First-principles data

According to r²SCAN, CaSnZr₂O₆ (space group P4/mmm, #123) (remark: doubtful: it includes the strain energy of another functional's geometry) has a formation energy of -3.0 eV/atom.
At the PBE level, B1 chromium nitride (remark: not the ground state) shows a volume of 9 Å³/atom. Experiment gives it a volume of 8.92 Å³/atom (diffraction).
According to revPBE, TaRuO₄ (space group P2₁/c, #14) has a calculated band gap of 0.0 eV.
According to PBE, ilmenite-type zinc metatitanate (+2.4% biaxial strain in the (11-20) plane) has an energy relative to the unstrained cell of 9.643 meV/atom and a mean in-plane stress, positive in tension of 5.817 GPa.
At the PBE level, Ta₃W₂Ru₅ (space group P2/m, #10) (+2% biaxial strain in the (001) plane) shows a lattice constant a of 7.107 Å, a lattice constant b of 3.061 Å, a lattice constant c of 7.404 Å, a density of 14.74 g/cm³, a mean distance to the nearest neighbour of 2.643 Å and a shortest distance from Ru to its first shell of neighbours of 2.614 Å.
At the MACE-MPA-0 (machine-learned potential) level, TaNiAl₂ (space group I4/mmm, #139) (at 4.5 GPa) shows a volume of 15 Å³/atom.
According to PBEsol, tetragonal lead titanate (+1.5% biaxial strain in the (001) plane, other dimensions held) (remark: doubtful: the result may have an error that comes from the set-up or the analysis) has an electron effective mass of 0.83 m_e.
According to PBEsol, InGaNAs (space group Pmm2, #25) (-3% biaxial strain in the (100) plane) has a volume of 18 Å³/atom.
At the PBE level, KSrWNbO₆ (space group F4̄3m, #216) shows a calculated band gap of 0.0 eV.
According to LDA, PbZrNAs (space group P3m1) (at 1 GPa) has a volume of 21 Å³/atom.
According to r2SCAN+rVV10, β-silicon nitride (started as P63/m) (remark: doubtful: it includes the strain energy of another functional's geometry) has a formation energy of -1.4 eV/atom. When it is measured, the formation enthalpy is -828 kJ/mol (powder, 298.15 K, fluorine combustion calorimetry).
At the PBE level, Ga₂Al₂Sb₃As (space group R3m, #160) (-0.5% biaxial strain in the (11-20) plane) shows an energy relative to the unstrained cell of 0.528 meV/atom and a mean in-plane stress, positive in tension of -0.544 GPa.
At the SevenNet-l3i5 (machine-learned potential) level, Al₃P₃N₈ (space group P6̄, #174) shows a shear modulus (Hill average) of 87.72 GPa, a Young's modulus (Hill average) of 228.1 GPa, an elastic constant C11 of 306.5 GPa, an elastic constant C12 of 149.9 GPa, an elastic constant C13 of 88.92 GPa and an elastic constant C33 of 451.4 GPa.
According to MS2, PtNiGe2 (space group Pmn21) (remark: doubtful: it includes the strain energy of another functional's geometry) has a formation energy of -0.4 eV/atom.
According to PBE, MnFe₅Sn₂Ge₂ (space group Cm, #8) (+1% uniaxial strain along [100]) has a lattice constant a of 9.081 Å, a lattice constant b of 5.147 Å, a lattice constant c of 7.079 Å, a density of 7.944 g/cm³, a mean distance to the nearest neighbour of 2.538 Å and a shortest distance from Sn to its first shell of neighbours of 2.583 Å.
According to PET-MAD-S 1.6 (machine-learned potential), Tl2BrCl (space group P4/mmm) (remark: without LO-TO splitting) has a highest zone-center phonon of 70 cm-1.
According to GW (G0W0 from PBE), Al4PSb3 (space group P-4m2) (+1.5% shear strain between [001] and [110]) has a calculated band gap of 1.4 eV.
According to LDA, HfTiSe₄ (space group Pc, #7) has a volume of 21 Å³/atom.
At the BLYP level, Ca₂ScNbO₆ (space group P4/mmm, #123) shows a calculated smallest direct gap of 1.383 eV.
According to PBE, CuAsO₂ (space group P4mm, #99) has a density of states within about 0.2 eV of the Fermi level of 0.276 states/eV per atom and a mean Fermi velocity of 5.835 10⁵ m/s.
According to PBEsol, ScInO3 (space group R32) has a volume of 12 Å³/atom.
At the PBE+D3 level, CuAu₂TeS₃I (space group Cm, #8) (on the lattice of CuAg2TeS3I) shows a calculated smallest direct gap of 0.371 eV.
According to PBEsol, YSc₅N₆ (space group P3̄m1, #164) (+1.2% biaxial strain in the (0001) plane) has a lattice constant a of 3.248 Å, a lattice constant c of 15.64 Å, a density of 4.623 g/cm³, a mean distance to the nearest neighbour of 2.276 Å, a shortest distance from N to its first shell of neighbours of 2.267 Å and a longest distance from N to its first shell of neighbours of 2.364 Å.
At the r²SCAN level, Rb₂LiFeF₆ (space group R3̄m, #166) shows a magnetic moment of 0.5 μB/atom.